GdAl2 (Fd-3m): theory against experiment

C11. Calculations give 173 GPa with PBEsol, 143 GPa with vdW-DF2, 165 GPa with rev-vdW-DF2, 170 GPa with vdW-DF-cx, 166 GPa with BEEF-vdW, 177 GPa with r2SCAN, 167 GPa with rVV10, 162 GPa with PBE, 183 GPa with PBE0, 177 GPa with HSE06, 186 GPa with revPBE+D3, 185 GPa with r2SCAN+D3, 180 GPa with LDA and 182 GPa with r2SCANh. Measurements give 169.3 GPa (4 K, measured elastic constants).

C44. Calculations give 63.3 GPa with PBE0, 64.9 GPa with LDA, 66.4 GPa with r2SCAN, 64.1 GPa with r2SCAN0, 60.7 GPa with vdW-DF-cx, 70.1 GPa with r2SCANh, 58.8 GPa with optB86b-vdW, 58 GPa with PBE, 59.9 GPa with rVV10, 62.4 GPa with PBEsol, 68 GPa with r2SCAN+rVV10, 68.3 GPa with r2SCAN+D4, 55.2 GPa with RPBE and 65.1 GPa with LAK. In the lab it is 64.61 GPa (4 K, measured elastic constants).

Net moment. Calculations give 2.457 μB/atom with rVV10, 2.453 μB/atom with optB86b-vdW, 2.467 μB/atom with revPBE+D3, 2.49 μB/atom with LAK, 2.467 μB/atom with RPBE, 2.463 μB/atom with PBEsol, 2.523 μB/atom with r2SCAN, 2.453 μB/atom with vdW-DF3-opt2, 2.467 μB/atom with revPBE, 2.433 μB/atom with BLYP, 2.463 μB/atom with PBE0, 2.467 μB/atom with PBE, 2.447 μB/atom with LDA and 2.46 μB/atom with HSE06. Measurements give 2.37 μB (saturation moment per atom) and 2.3 μB (saturation moment per atom, MgCu2 type (C15), 0 K).

Bulk modulus. Calculations give 80.9 GPa with PBEsol, 84 GPa with LAK, 84.6 GPa with r2SCAN+D3, 78.3 GPa with r2SCAN, Reuss's bound at 300 K, 78 GPa with optB86b-vdW, 71.5 GPa with RPBE, 81.1 GPa with AM05, 90.2 GPa with HSE06+D3, 80.9 GPa with HSE06, 79.5 GPa with vdW-DF-cx, 85.1 GPa with LDA, 75.7 GPa with PBE, 72.5 GPa with revPBE and 82.6 GPa with PBE0. Measurements give 75.3 GPa.

Lattice constant a. Calculations give 7.914 Å with PBE, 7.898 Å with PBE0, 7.889 Å with r2SCANh, 7.883 Å with r2SCAN, 7.982 Å with RPBE, 7.906 Å with HSE06, 7.858 Å with vdW-DF-cx, 7.849 Å with HSEsol, 7.917 Å with BEEF-vdW, 7.832 Å with PBEsol, 7.907 Å with optB88-vdW, 7.758 Å with HSE06+D3, 8.016 Å with BLYP and 7.754 Å with LDA. Measurements give 7.9 Å (Cu2Mg type), 7.903 Å (MgCu2 type (C15), X-ray diffraction), 7.906 Å (Cu2Mg type) and 7.902 Å (MgCu2 type, X-ray diffraction).

C12. Calculations give 33.1 GPa with BEEF-vdW, 32.8 GPa with HSE06, 30.3 GPa with vdW-DF2, 33.9 GPa with rVV10, 31.3 GPa with r2SCAN0, 32.7 GPa with PBE, 34.6 GPa with r2SCAN+D3, 33.8 GPa with r2SCAN, 32.1 GPa with B3LYP, 34.8 GPa with HSE06+D3, 32.3 GPa with PBE0, 34.5 GPa with r2SCAN+D4, 34.4 GPa with HSEsol and 37.6 GPa with LDA. In the lab it is 34.92 GPa (4 K, measured elastic constants).

Debye temperature. Calculations give 415 K with r2SCAN. In the lab it is 406 K (from elastic constants, from measured elastic constants).

Density. Calculations give 5.66 g/cm³ with PBE, 5.84 g/cm³ with PBEsol and 5.72 g/cm³ with r2SCAN. Experiment gives 5.689 g/cm³ (X-ray density).